Calculated properties

Task: estimate the PBE result for CaNi$_2$O$_4$ (Cmcm).
Answer: density 5.173 g/cm³, mean distance to the nearest neighbour 1.974 Å, lattice constant a 3.066 Å, lattice constant b 9.681 Å, lattice constant c 9.580 Å and shortest distance from Ni to another atom 1.879 Å

Q: What does PBEsol give for CsLaTi$_2$Se$_6$ (P$\bar{6}$m2)?
A: The density of states within about 0.2 eV of the Fermi level is 0.366 states/eV per atom.

Task: estimate the HSE06@PBE result for zinc blende SiGe.
Answer: computed band gap 1.09 eV
When Si0.5Ge0.5 (alloy, amorphous) is measured, the optical gap is 1.43 eV (film, hydrogenated a-Si,Ge:H, about 50 at.% Ge, magnetron sputtered, Tauc plot).

Task: estimate the PBEsol result for Cs$_3$Bi (Fm$\bar{3}$m) (external pressure of 2 GPa).
Answer: lattice constant a 8.779 Å, density 5.965 g/cm³ and mean distance to the nearest neighbour 3.802 Å
Measurements on Cs3Bi (phase not stated) at ambient pressure find a density of 5 g/cm³ (X-ray density).

Q: What does r2SCAN give for TaWMoSi$_6$ (Cm)?
A: The density of states within about 0.2 eV of the Fermi level is 0.240 states/eV per atom.

Q: What does MACE-MPA-0 (machine-learned potential) give for AgInTe$_2$ (R3m)?
A: The shear modulus (Hill average) is 7.20 GPa, the Young's modulus (Hill average) is 20.18 GPa, the elastic constant C11 is 49.59 GPa, the elastic constant C12 is 31.10 GPa, the elastic constant C13 is 23.27 GPa and the elastic constant C33 is 54.37 GPa.

Q: What does r2SCAN give for a sheet of W$_2$MoS$_3$Se$_3$ (uniaxially strained in-plane by +3.6%, normal to a shortest lattice vector, remaining dimensions unchanged) (remark: doubtful)?
A: The electron affinity is 4.13 eV.

Task: estimate the r2SCAN result for In3Ga2AlN6 (Cm).
Answer: electron effective mass 0.11 electron masses

Task: estimate the PBEsol result for KLiTaNbO$_6$ (R3).
Answer: computed band gap 3.94 eV

Task: estimate the PBE result for Hf2ZrTi2N5 (Cm) (+2.4% biaxial strain in the (010) plane).
Answer: lattice constant a 10.18 Å, lattice constant b 4.408 Å, lattice constant c 7.208 Å, density 8.900 g/cm³, mean distance to the nearest neighbour 2.205 Å and shortest distance from N to its first shell of neighbours 2.204 Å

Task: estimate the MACE-MPA-0 (machine-learned potential) result for SnGe$_2$O$_6$ (C2).
Answer: shear modulus (Hill average) 16.67 GPa, Young's modulus (Hill average) 41.19 GPa, Poisson's ratio (Hill average) 0.235, longitudinal speed of sound in a polycrystal 3.376 km/s, transverse speed of sound in a polycrystal 1.986 km/s and elastic Debye temperature 261.6 K

Task: estimate the LAK result for cubic double perovskite Ba$_2$YNbO$_6$ (biaxially strained by +2% in the (111) plane).
Answer: volume 16.1 Å³ per atom
Experimentally, unstrained Ba2YNbO6 (Fm-3m) has a volume of 14.99 Å³/atom (diffraction).

Task: estimate the PBEsol result for RuS2 (Pnnm).
Answer: computed smallest direct gap 1.440 eV
Experiment gives RuS2 (Pa-3) a smallest direct gap of 1.85 eV.

Task: estimate the LDA (VWN) result for L10 NiFe ([100] axis strained uniaxially by +1%).
Answer: density of states within about 0.2 eV of the Fermi level 0.703 states/eV per atom, mean Fermi velocity 4.200 10⁵ m/s, spin polarisation near the Fermi level -23.75 % and largest spin moment on one atom 2.479 μB
In experiments on unstrained NiFe (alloy, Fm-3m), the ordered moment is 2.6 μB (for Fe, neutron diffuse scattering).

Task: estimate the PBEsol result for TiSe (P6$_3$/mmc) (biaxially strained by -2.4% in the (0001) plane) (remark: without LO-TO splitting).
Answer: highest zone-center phonon 282 cm⁻¹

Q: What does PBEsol give for HfO$_2$ (Pca2$_1$) ([010] axis strained uniaxially by -1.6%)?
A: The computed smallest direct gap is 4.565 eV.
Experimentally, unstrained HfO2 (phase not stated) has a smallest direct gap of 5.9 eV.

Q: What does r2SCAN give for ZrOSe (P4/nmm)?
A: The elastic constant C33 is 183.5 GPa, the elastic constant C44 is 93.64 GPa, the Poisson's ratio (Hill average) is 0.274, the longitudinal speed of sound in a polycrystal is 6.132 km/s, the transverse speed of sound in a polycrystal is 3.422 km/s and the elastic Debye temperature is 459.8 K.

Q: What does PBEsol give for KCdI$_3$ (Pm$\bar{3}$m)?
A: The density of states within about 0.2 eV of the Fermi level is 0.332 states/eV per atom.

Task: estimate the HSE06@PBE result for FeSi-type RuSi (biaxially strained by +1.2% in the (001) plane) (remark: doubtful: the step to a band edge, which was taken from another method's bands, may not hold here).
Answer: computed band gap 0.21 eV
In experiments on unstrained RuSi (P213), the band gap is 0.31 eV (activated resistivity).

Task: estimate the PBEsol result for L12 TiPd$_3$ (remark: doubtful).
Answer: density of states within about 0.2 eV of the Fermi level 0.323 states/eV per atom

Q: What does PBE give for ScInSiGeO7 (C2) (C2 order with 0% unlike pairs)?
A: The volume is 12.6 Å³ per atom.

Q: What does PBE give for TiNb$_2$N$_3$ (C2/m)?
A: The formation energy is -1.23 eV per atom.

Task: estimate the optB86b-vdW result for Ta$_3$As$_5$ (Pmmm).
Answer: density of states within about 0.2 eV of the Fermi level 0.543 states/eV per atom

Task: estimate the PBE result for In$_2$PSb (P3m1) (remark: doubtful).
Answer: elastic constant C44 18.65 GPa, Poisson's ratio (Hill average) 0.291, Vickers hardness (empirical estimate) 3.284 GPa, longitudinal speed of sound in a polycrystal 3.810 km/s, transverse speed of sound in a polycrystal 2.070 km/s and elastic Debye temperature 218.2 K